First-principles data

crystal, space group, functional, result, expt.
WRuRhAl, P4mm, PET-OMat-S (machine-learned potential), shear modulus (Hill average) 120.5 GPa; Young's modulus (Hill average) 309.3 GPa; elastic constant C11 407.1 GPa; elastic constant C12 126.0 GPa; elastic constant C13 187.3 GPa; elastic constant C33 324.2 GPa, -
BaSr3N2Br2, Pm, PET-OMAD-S (machine-learned potential), shear modulus (Hill average) 25.66 GPa; Young's modulus (Hill average) 64.48 GPa; highest zone-centre vibration of the computed cell 380.7 cm⁻¹; energy of mixing from Sr2NBr and Ba2NBr in the R-3m structure 11.36 meV/atom; Poisson's ratio (Hill average) 0.257; longitudinal speed of sound in a polycrystal 4.002 km/s, -
Ca2AsCl, R-3m, PET-OMAD-S (machine-learned potential), shear modulus (Hill average) 24.53 GPa; Young's modulus (Hill average) 59.83 GPa; elastic constant C11 73.58 GPa; elastic constant C12 26.71 GPa; elastic constant C13 15.11 GPa; elastic constant C33 62.24 GPa, -
boron antimonide, F-43m, PBEsol, shear modulus (Hill average) 85.83 GPa; Young's modulus (Hill average) 202.9 GPa; elastic constant C11 192.7 GPa; elastic constant C12 63.05 GPa; elastic constant C44 103.6 GPa, -
A15 W3Si, -, PET-OMAD-S (machine-learned potential), shear modulus (Hill average) 128.7 GPa; Young's modulus (Hill average) 333.1 GPa; elastic constant C11 517.5 GPa; elastic constant C12 146.7 GPa; elastic constant C44 100.4 GPa; Poisson's ratio (Hill average) 0.295, -
MgSc, R-3m, PET-OMAD-S (machine-learned potential), shear modulus (Hill average) 23.13 GPa; Young's modulus (Hill average) 59.61 GPa; highest zone-centre vibration of the computed cell 257.6 cm⁻¹; Poisson's ratio (Hill average) 0.289; longitudinal speed of sound in a polycrystal 5.532 km/s; transverse speed of sound in a polycrystal 3.015 km/s, -
wurtzite CdSe, P63mc, Stillinger-Weber (force field), shear modulus (Hill average) 31.29 GPa; Young's modulus (Hill average) 78.57 GPa; elastic constant C11 97.11 GPa; elastic constant C12 33.85 GPa; elastic constant C13 29.66 GPa; elastic constant C33 101.3 GPa, "shear modulus = 15 GPa (polycrystal, 298 K), Young's modulus = 50 GPa, C11 = 74 GPa (single crystal, 298 K), C12 = 45.16 GPa (hexagonal, single crystal, 298 K), C13 = 38.9 GPa, C33 = 83.55 GPa (hexagonal, single crystal, 298 K)"
WTaGe2Si2, P4/mmm, MACE-MPA-0 (machine-learned potential), shear modulus (Hill average) 115.6 GPa; Young's modulus (Hill average) 284.9 GPa; elastic constant C11 308.4 GPa; elastic constant C12 142.3 GPa; elastic constant C13 82.12 GPa; elastic constant C33 364.3 GPa, -
NaZnAs, P4/nmm, PBEsol, shear modulus (Hill average) 23.58 GPa; Young's modulus (Hill average) 59.74 GPa; elastic constant C11 101.4 GPa; elastic constant C12 15.63 GPa; elastic constant C13 21.71 GPa, -
Cd3Se2Te, P-3m1, PET-OMAD-S (machine-learned potential), shear modulus (Hill average) 24.47 GPa; Young's modulus (Hill average) 64.87 GPa; elastic constant C11 92.21 GPa; elastic constant C12 42.23 GPa; elastic constant C13 50.47 GPa; elastic constant C33 86.53 GPa, -
ordered MoAs0.5P0.5, P-6m2, PET-MAD-S 1.6 (machine-learned potential), shear modulus (Hill average) 133.4 GPa; Young's modulus (Hill average) 321.6 GPa; elastic constant C11 313.0 GPa; elastic constant C12 73.76 GPa; elastic constant C13 112.4 GPa; elastic constant C33 448.9 GPa, -
AlB2-type YB2, P6/mmm, PET-OMAD-S (machine-learned potential), shear modulus (Hill average) 139.6 GPa; Young's modulus (Hill average) 321.5 GPa; elastic constant C11 329.1 GPa; elastic constant C12 50.48 GPa; elastic constant C13 78.29 GPa; elastic constant C33 312.6 GPa, -